monoclinic lanthanum indium sulfide (LaIn₃S₆) (P2₁/m) by DFT (r2SCAN) → volume per atom 22.6 Å³ per atom
orthorhombic BaAuSF (Cmme) by DFT (r2SCAN) → volume per atom 22.3 Å³ per atom
SrGeS2 (Pm) by DFT (r2SCAN) → volume per atom 23.5 Å³ per atom
tetragonal indium gallium arsenide (In₂GaAs₃) (I4̄m2) by r²SCAN+rVV10 → volume per atom 26.2 Å³ per atom
rhombohedral Cu₃VTe₃S (R3m) by DFT (r2SCAN) → volume per atom 24.1 Å³ per atom
tetragonal mercury beryllium telluride (HgBeTe₂) (I4̄2d) by r²SCAN+rVV10 → volume per atom 27.7 Å³ per atom
2H-PbI2 (P-3m1) by r²SCAN+rVV10 → volume per atom 42.3 Å³ per atom [observed: volume 41.79 Å³/atom (diffraction)]
cubic strontium manganese titanium oxide (Sr₂MnTiO₆) (Fm3̄m) by r²SCAN+U → volume per atom 11.4 Å³ per atom
orthorhombic AgTeO₂(NO₃) (Pbcn) by DFT (r2SCAN) → volume per atom 13.1 Å³ per atom [observed: volume 13.16 Å³/atom (diffraction)]
orthorhombic hafnium cobalt arsenide (HfCoAs) (Pnma) by DFT (r2SCAN) → volume per atom 14.6 Å³ per atom
Cs3Bi2Br9 (P-3m1) by r²SCAN+rVV10 → volume per atom 37.8 Å³ per atom [observed: volume 38.79 Å³/atom (diffraction)]
monoclinic calcium vanadium oxide (Ca₂V₂O₇) (C2/m) by DFT (r2SCAN) → volume per atom 14.7 Å³ per atom